DFT results

Na2GeO3 in Cmc2_1, +1.5% (001) biaxial strain by DFT-r2SCAN => V/N 14.0 Å³/atom; vs observed: unstrained Na2GeO3 (Cmc21): volume 13.78 Å³/atom (diffraction)
LiHNb2O6 in R3, at 1.5 GPa by MACE-MPA-0+D3(BJ) (machine-learned potential) => V/N 10.0 Å³/atom
BaTi2HfO6 in P4/mmm by r2SCAN+rVV10 (remark: doubtful: it includes the strain energy of another functional's geometry) => ΔH_f -3.05 eV per atom
Fe2CoNi in P-6m2 by SevenNet-0 (machine-learned potential) => shear modulus (VRH average) 60.21 GPa, E_VRH 163.7 GPa, elastic stiffness coefficient c11 262.6 GPa, elastic stiffness coefficient c12 167.6 GPa, elastic stiffness coefficient c13 124.2 GPa, elastic stiffness coefficient c33 397.7 GPa
MnFeBr4, sheet by DFT-PBEsol => electron work function 5.21 eV
Pb2ZnSTe2 in P3m1 by DFT-PBE (remark: doubtful) => electron effective mass 0.22 m_0
AuCuSn2 in P-3m1, -0.75% uniaxial strain along [1-100] by revPBE+D3(BJ) => V/N 20.0 Å³/atom
hexagonal perovskite RbNiCl3, -1.5% (0001) biaxial strain by SevenNet-l3i5 (machine-learned potential) => softest optical mode frequency at q = 0 (negative if unstable) 41.54 1/cm
cubic perovskite YAlO3 by DFT-PBEsol (remark: without LO-TO splitting) => maximum zone-center phonon frequency (no LO-TO splitting) 795 1/cm
CuPt-ordered Ga2AsSb in R3m by DFT (LDA) => density of states within about 0.4 eV of the Fermi energy 0.069 states/eV per atom
β-GaAlO3 by DFT-PBEsol => electron effective mass 0.31 m_0
Fe3C in Pnma by DFT (LDA) => density of states within about 0.4 eV of the Fermi energy 0.836 states/eV per atom, DOS spin polarization near E_F -15.26 %, largest atomic spin magnetic moment 1.966 μ_B